DFT results

Crystal; Symmetry; System; Method; Remark; Result; lab value
KRhSeS; C2/m; -; PET-OMat-S (machine-learned potential); -; incompressibility 57 GPa; -
Zr8C4O; P-4m2; neutral Zr vacancy (site 1 of 4), 26-atom cell, from the pure elements; HSE; doubtful: it includes the strain energy of another functional's geometry; formation energy 4.80 eV; -
Ti₂RhNiSb₂(11-20) surface; R3m; 8.4 Å thick layer; GGA-PBEsol; -; "avg. NN distance rNN 2.486 Å; height difference between the highest and lowest nuclei in the film 6.793 Å; closest atom–atom distance 2.381 Å"; -
La₄SiAs₂Se; P2/m; substitutional Bi on the Si site, 1 out of 4; r²SCAN; doubtful: the average over energy may be far from the value at the Fermi level itself, and can even change the other way; density of states within about 0.4 eV of the Fermi energy 0.212 states/eV per atom; -
AuAlS₂(010) surface; P2/c; 14.1 Å thick layer; HSE03; -; theoretical energy band gap 2.18 eV; -
Sc2S3; C2/c; -; r²SCAN; -; theoretical energy band gap 1.34 eV; Sc2S3 (Fddd): band gap = 2.53 eV (powder, diffuse reflection spectroscopy)
Rh₆Zn₅B(001) surface; Immm; 12.2 Å thick layer; HISS; -; E_vac − EF 4.64 eV; -
Y₂Ni₄Ge₃Si; P-4m2; substitutional Pt on the Ni site (site 2 of 3), 1 out of 16; HSE; doubtful: it includes the strain energy of another functional's geometry; substitution energy -0.85 eV; -